Bi3WO7 [C2, no. 5] / HSE06 / calculated band gap: 1.37 eV
AgAsO3 [R-3, no. 148] / HSE06 / calculated band gap: 2.20 eV
Ag7CuMg16Ga8Te32 [I-42m, no. 121] / HSEsol / calculated band gap: 2.09 eV
SiTeS [P21/c] / DD-r2SCANH with spin-orbit coupling / calculated band gap: 2.59 eV
Tm2GeO5 [Pnma, no. 62] / HSE06 (remark: 4f levels left out) / calculated band gap: 5.45 eV
Sc9Ga3O2 [P-3m1] / r2SCAN / calculated band gap: 0.00 eV
AgZn2O(BO3) [P21/c, no. 14] / evGW0 / calculated band gap: 3.81 eV
MgZrO3 [R-3, no. 148] / HSE06 / calculated band gap: 6.23 eV
Pb3WO6 [P21/c, no. 14] / HSE06+D3 / calculated band gap: 3.24 eV
Ca2V2O7 [P-1, no. 2] / DD-r2SCANH / calculated band gap: 5.74 eV; vs experimental value: band gap 2.67 eV (powder, UV-visible absorption edge)
Sr7MnAl16Si16O64 [P-3, no. 147] / HSE06 / calculated band gap: 6.25 eV
SrSnO2 [Pmmn, no. 59], start: r²SCAN / GW (G0W0 from r2SCAN) / calculated band gap: 2.36 eV